First-principles data

AuSn2 (No. 58), (010) biaxial strain, ε = +4.5%
functional: BEEF-vdW
remark: doubtful: it relaxed to a cell whose proportions differ from the given one's by over 8%; without LO-TO splitting
maximum zone-center phonon frequency (no LO-TO splitting): 135 cm^-1

Cu2CdHfSe2Te2 (Fmm2), +1% biaxial strain in the (001) plane, other dimensions held
functional: SevenNet-0 (machine-learned potential)
E_strained − E_unstrained: 1.562 meV/atom
direction-averaged in-plane stress σip (positive for tension): 0.875 GPa

Al2GeS (No. 122)
functional: PBE0+SOC
lowest zone-center optical phonon frequency (negative if imaginary): 101.7 cm^-1

LaIn2BiTe4 (No. 10), (001) biaxial strain, ε = +2.4%
functional: HISS
V/N: 36.9 Å3/atom

Ta4C2PS (P-6m2)
functional: SOGGA11
electronic DOS in a window of about ±0.2 eV centered on the Fermi energy: 0.373 states/eV per atom

BTaO4 (No. 216)
functional: PBEsol
lowest zone-center optical phonon frequency (negative if imaginary): 39.69 cm^-1
mean electronic dielectric constant ε∞: 2.659
long-wavelength refractive index n∞ averaged over polarisation directions: 1.631
linear birefringence (e-ray index minus o-ray index): 0.000

magnesium metaniobate (No. 38)
functional: HISS
remark: without LO-TO splitting
maximum zone-center phonon frequency (no LO-TO splitting): 1045 cm^-1
observed: MgNb2O6 (Pbcn): highest zone-centre phonon 906.8 cm⁻¹ (powder, doped, Raman)

Pb2CdS2Se (No. 8), (001) biaxial strain, ε = +2%
functional: PBEsol
calculated smallest direct gap: 0.876 eV

La4Pt3O8 (No. 139)
functional: PBEsol
electronic DOS in a window of about ±0.4 eV centered on the Fermi energy: 0.177 states/eV per atom

cupric molybdate-III (No. 2), (010) biaxial strain, ε = -4.5%
functional: HSE12
remark: not the ground state
V/N: 10.8 Å3/atom
observed: unstrained CuMoO4 (P-1): volume 11.13 Å³/atom (diffraction)

ScAlN2 (No. 141), (001) biaxial strain, ε = -0.75%
functional: r²SCAN
lattice strain Δd/d0 of the (001) planes: 0.472 %

MgHgS2 (No. 160)
functional: PBEsol
remark: doubtful: two programs disagree under PBEsol
directionally averaged lattice thermal conductivity κL at room temperature: 3.676 W/mK
c-axis component of the lattice thermal conductivity tensor at room temperature: 2.039 W/mK
isotropic average of the lattice thermal conductivity tensor at room temperature in the absence of isotopic disorder: 3.726 W/mK

Ti3NiPd2Ge3 (No. 38)
functional: LDA
V/N: 14.3 Å3/atom

LiClF2 (No. 194)
functional: evGW0@PBEsol
calculated smallest direct gap: 5.958 eV

Pt3Ag2Cu (No. 164)
functional: HISS
electronic DOS in a window of about ±0.2 eV centered on the Fermi energy: 0.283 states/eV per atom

RbRhTe2 (No. 160)
functional: RPA@r2SCAN
formation enthalpy: -0.70 eV atom⁻¹

Cd2Zn3S3Se2 (No. 44), +3% biaxial (010) strain at constant perpendicular cell length
functional: PBEsol
remark: doubtful
mean electronic dielectric constant ε∞: 6.993
long-wavelength refractive index n∞ averaged over polarisation directions: 2.644

wurtzite cadmium(II) selenide (No. 186)
functional: mBEEF
V/N: 29.3 Å3/atom
observed: volume 28.05 Å³/atom (diffraction)

LuAuSSe (No. 166)
functional: PBEsol
formation enthalpy: -1.03 eV atom⁻¹

calcium monoaluminate (No. 227)
functional: HSE06
remark: doubtful: it includes the strain energy of another functional's geometry
formation enthalpy: -3.02 eV atom⁻¹
observed: CaAl2O4 (P21/c): formation enthalpy -2327 kJ/mol (298 K)

Ti2Ag (No. 139), under uniaxial strain of -1.5% in the [001] direction
functional: HSE06
lowest zone-center optical phonon frequency (negative if imaginary): 132.9 cm^-1

Ti2WRh (No. 123)
functional: r²SCAN
V/N: 15.3 Å3/atom

Ti5VC3 (P31m)
functional: SG4
V/N: 12.5 Å3/atom

InAl2NP2 (I-4m2), +2.25% shear strain between [100] and [001]
functional: HSE06
calculated VBM–CBM gap: 1.06 eV